Benchmark for CsGa(SeO3)2 (C2/m)

Volume: calculated: r2SCAN 16.73 Å³/atom | lab: 16.47 Å³/atom (173 K, diffraction)